Calculated properties

Co4AgCu3 (space group I4/mmm), +2.4% uniaxial strain along [001] by DFT (LDA) => calculated energy gap 0.00 eV
tetragonal NaMgAs (space group P4/nmm), under biaxial strain of +2.4% in the (001) plane by GW (G0W0@PBE) => calculated energy gap 1.50 eV
trigonal GeSi5 (space group P31m) by HSE03 => calculated energy gap 0.85 eV
SrSnF2I2, sheet by DFT-r2SCAN => calculated energy gap 2.64 eV
Na2Zn3Te4 (space group P-43m), +1% biaxial strain in the (111) plane by HSE06@PBE => calculated energy gap 1.80 eV
monoclinic Rb2Ag2SiGeO6 (space group C2), cell parameters taken from K2Ag2SiGeO6 by DFT-PBEsol => calculated energy gap 1.39 eV
monoclinic Cd2ZnS2Se (space group Cm) by HSE06@PBE => calculated energy gap 2.01 eV
monoclinic In2GeSiO7 (space group Cm) by PBE0@PBE => calculated energy gap 5.01 eV
orthorhombic AlB7P8 (space group Pmm2) by HSE03 => calculated energy gap 0.73 eV
3R-MoSSe, +3% [11-20] uniaxial strain by DFT (LDA) => calculated energy gap 0.59 eV; vs measured: MoSSe (P3m1): optical gap = 1.78 eV (film, 1 layer, 0 K, photoluminescence of the neutral exciton)
antifluorite Mg2Ge (space group Fm-3m) by DFT-PBEsol (remark: doubtful: the gap is so narrow that the bands may be crossed or inverted) => calculated energy gap 0.11 eV; vs measured: band gap = 0.57 eV (optical indirect gap)
germanium monosulfide (GeS), two-dimensional (2D) nanosheet by HSE06@PBE => calculated energy gap 2.45 eV
MgZn3S4 (space group P3m1), -3.6% uniaxial strain along [0001] by DFT-PBE => calculated energy gap 2.38 eV; vs measured: Zn0.75Mg0.25S (alloy, P63mc): band gap = 3.95 eV (film, 300 K, optical transmission)
cubic Laves phase yttrium dialuminide, cell parameters taken from CaAl2 by DFT (LDA) => calculated energy gap 0.00 eV; vs measured: unstrained YAl2 (Fd-3m): band gap = 0 eV (a metal, no gap)
Ruddlesden-Popper Sr2ZrO4 (space group I4/mmm) by r2SCANh => calculated energy gap 4.59 eV
trigonal CoNi2Si6 (space group P-3m1), +6.75% shear deformation between [1-100] and [0001] by DFT-PBE => calculated energy gap 0.00 eV
Mo3Nb2VS12, two-dimensional (2D) nanosheet, -3% in-plane biaxial strain by DFT-PBE => calculated energy gap 0.00 eV
orthorhombic SrMnCO2 (space group Pmmm) by DFT-PBE => calculated energy gap 0.00 eV
LaLuO3 (space group P-3m1) by PBE0@PBE (remark: doubtful) => calculated energy gap 6.15 eV; vs measured: LaLuO3 (Pnma): optical gap = 5.6 eV (at an unstated temperature, on a single crystal)
Pb2TiSnO6 (space group P4/mmm) by DFT-PBEsol => calculated energy gap 1.83 eV
B20 ruthenium monosilicide, 1.5 GPa by DFT-PBEsol => calculated energy gap 0.23 eV; vs measured: RuSi (P213) at ambient pressure: band gap = 0.31 eV (activated resistivity)
trigonal tellurium (space group P3121) by PBEsol+D3(BJ) => calculated energy gap 0.00 eV; vs measured: band gap = 0.33 eV
Hf2Zr2CN3 (space group R3m), +3% uniaxial strain along [0001] by WC => calculated energy gap 0.00 eV
monoclinic TiSi2O6 (space group C2) by DFT-PBE => calculated energy gap 4.13 eV